Computed values

delafossite CuAlO2 (#166), +3% biaxial strain in the (10-10) plane, other dimensions held by DFT (PBEsol) (remark: without LO-TO splitting) → highest Γ-point phonon frequency 681 cm^-1; vs measured: unstrained CuAlO2 (delafossite 3R, R-3m): highest zone-centre phonon 773 cm⁻¹ (powder, 300 K, Raman spectroscopy)
Mg2HgO3 (#47) by PET-OMAD-S (machine-learned potential) (remark: without LO-TO splitting) → highest Γ-point phonon frequency 547 cm^-1
TaNbCo3Cu (#160), +3% biaxial strain in the (0001) plane, other dimensions held by hybrid DFT (HSE06) (remark: without LO-TO splitting) → highest Γ-point phonon frequency 381 cm^-1
TaZrCGe (#187) by hybrid DFT (HSE06) (remark: without LO-TO splitting) → highest Γ-point phonon frequency 611 cm^-1
SrCaAu2Ga2 (P-3m1) by HSE12s+SOC (remark: without LO-TO splitting) → highest Γ-point phonon frequency 201 cm^-1
LaSrMg4 (#216) by DFT (PBEsol) (remark: without LO-TO splitting) → highest Γ-point phonon frequency 280 cm^-1
RuAl2 (Fddd), +1.5% uniaxial strain along [010], other dimensions held by MACE-MPA-0 (machine-learned potential) (remark: without LO-TO splitting) → highest Γ-point phonon frequency 367 cm^-1
Y2CuZnAs2O2 (#115), +0.8% biaxial strain in the (110) plane by hybrid DFT (HSE06) (remark: without LO-TO splitting) → highest Γ-point phonon frequency 537 cm^-1
InAl4N5 (I-4) by DFT (PBEsol) (remark: without LO-TO splitting) → highest Γ-point phonon frequency 700 cm^-1
Mo2IrSi3 (P4/mmm), +3% biaxial strain in the (110) plane, other dimensions held by hybrid DFT (HSE06) (remark: without LO-TO splitting) → highest Γ-point phonon frequency 340 cm^-1
Ti3Zn2In (#123) by DFT (PBEsol) (remark: without LO-TO splitting) → highest Γ-point phonon frequency 248 cm^-1
HSbS2 (#12), +1.6% biaxial strain in the (010) plane by BEEF-vdW (remark: without LO-TO splitting) → highest Γ-point phonon frequency 2593 cm^-1